DFT results

Q: What does DFT-PBEsol give for CsCrS2 in R-3m?
A: The volume is 22 Å³ per atom.

Q: What does DFT (LDA) give for HgZnSSe in P3m1?
A: The volume is 23 Å³ per atom.

Task: estimate the MACE-MPA-0 (machine-learned potential) result for niobium subcarbide in P3̄m1 ((0001) plane strained biaxially by +1.6%).
Answer: volume 14 Å³ per atom

Q: What does DFT-r2SCAN give for CsCl-type rubidium iodide in Pm3̄m ((001) plane strained biaxially by +2%)?
A: The volume is 45 Å³ per atom.
Measurements on unstrained RbI (Fm-3m) find a volume of 49.21 Å³/atom (diffraction).

Task: estimate the DFT-PBEsol result for VTiO₄ in I4̄m2 ((110) plane strained biaxially by +1.2%).
Answer: volume 11 Å³ per atom

Q: What does SevenNet-0 (machine-learned potential) give for SnSi₂O₆ in C2?
A: The volume is 15 Å³ per atom.

Q: What does PET-OMat-S (machine-learned potential) give for VBe₁₂ in I4/mmm ((001) plane strained biaxially by +0.5%)?
A: The volume is 8 Å³ per atom.

Q: What does vdW-DF2 give for SiWO₅ in I4mm?
A: The volume is 16 Å³ per atom.

Task: estimate the MACE-MPA-0 (machine-learned potential) result for PtNiAl2 in Pmn21 (+1% biaxial strain in the (100) plane).
Answer: volume 14 Å³ per atom

Q: What does WC give for SnTiSr₂O₆ in P4/mmm (at a pressure of 4 GPa)?
A: The volume is 12 Å³ per atom.

Q: What does SevenNet-l3i5 (machine-learned potential) give for Zn2TaNb3Ge4Sb2 in I4mm?
A: The volume is 18 Å³ per atom.

Q: What does DFT-PBEsol give for GeSi₂O₆ in C222 (+3% [001] uniaxial strain)?
A: The volume is 15 Å³ per atom.

Task: estimate the DFT-PBEsol result for Ge₃C in P3m1 ((101̄0) plane strained biaxially by +1.2%).
Answer: volume 17 Å³ per atom

Q: What does MACE-MPA-0+D3(BJ) (machine-learned potential) give for MoWSe₂Te₂ in P3m1 (-2.4% [11̄00] uniaxial strain)?
A: The volume is 22 Å³ per atom.

Task: estimate the PET-OMAD-S (machine-learned potential) result for Be2Hf2AlSb in P-6m2.
Answer: volume 16 Å³ per atom

Task: estimate the PET-MAD-S 1.6 (machine-learned potential) result for TiRuO3 in R3c (remark: doubtful: it relaxed to a cell whose proportions differ from the given one's by over 8%).
Answer: volume 10 Å³ per atom

Q: What does DFT-PBE give for Ga4Sb3Bi in P-43m (+2.4% biaxial strain in the (001) plane)?
A: The volume is 32 Å³ per atom.

Task: estimate the PET-MAD-S 1.6 (machine-learned potential) result for TaNbO5 in P21/m.
Answer: volume 14 Å³ per atom

Q: What does SevenNet-l3i5 (machine-learned potential) give for ordered Ge₀.₅Si₀.₅O₂ in Cmmm ((001) plane strained biaxially by +1.6%)?
A: The volume is 9 Å³ per atom.

Q: What does PET-OMat-S (machine-learned potential) give for GaInPAs in R3m?
A: The volume is 25 Å³ per atom.

Q: What does EAM (force field) give for Co₃TaTi₂ in Cm?
A: The volume is 14 Å³ per atom.

Task: estimate the DFT-PBE result for GaScLa₂O₆ in P6̄m2.
Answer: volume 15 Å³ per atom

Q: What does DFT (LDA) give for NiRuSi₂ in P2₁?
A: The volume is 12 Å³ per atom.

Q: What does DFT-PBEsol give for SnFeRu₂ in Fm3̄m ((001) plane strained biaxially by +2.4%)?
A: The volume is 15 Å³ per atom.
In experiments on unstrained SnFeRu2 (Fm-3m), the volume is 14.91 Å³/atom (diffraction).

Task: estimate the DFT-PBEsol result for silver tetraiodomercurate(II) in I4̄ ((001) plane strained biaxially by +1.2%).
Answer: volume 36 Å³ per atom
Experimentally, unstrained Ag2HgI4 (I-4) has a volume of 36.01 Å³/atom (diffraction).

Task: estimate the GFN1-xTB (tight binding) result for W2Mo2S3Se5 in P3m1 (-0.8% biaxial strain in the (0001) plane).
Answer: volume 18 Å³ per atom

Task: estimate the DFT-PBE result for InPbO₃ in Pm3̄m.
Answer: volume 15 Å³ per atom

Q: What does DFT-PBE give for rock-salt lanthanum monoselenide in Fm3̄m?
A: The volume is 28 Å³ per atom.
In the lab, LaSe (Fm-3m) shows a volume of 27.82 Å³/atom (diffraction).

Task: estimate the MACE-MPA-0+D3(BJ) (machine-learned potential) result for InScY₂N₄ in P2/m ((010) plane strained biaxially by -1.5%).
Answer: volume 13 Å³ per atom

Task: estimate the DFT-PBEsol result for In₅N₂P₃ in Imm2.
Answer: volume 21 Å³ per atom

Task: estimate the GFN1-xTB (tight binding) result for AlB₃N₄ in Imm2 (at a pressure of 0.5 GPa) (remark: doubtful: it relaxed to a cell whose proportions differ from the given one's by over 8%).
Answer: volume 11 Å³ per atom

Q: What does CHGNet 0.3.0 (machine-learned potential) give for PtCoFe in Imm2 (-1% [010] uniaxial strain) (remark: doubtful: it relaxed to a cell whose proportions differ from the given one's by over 8%)?
A: The volume is 13 Å³ per atom.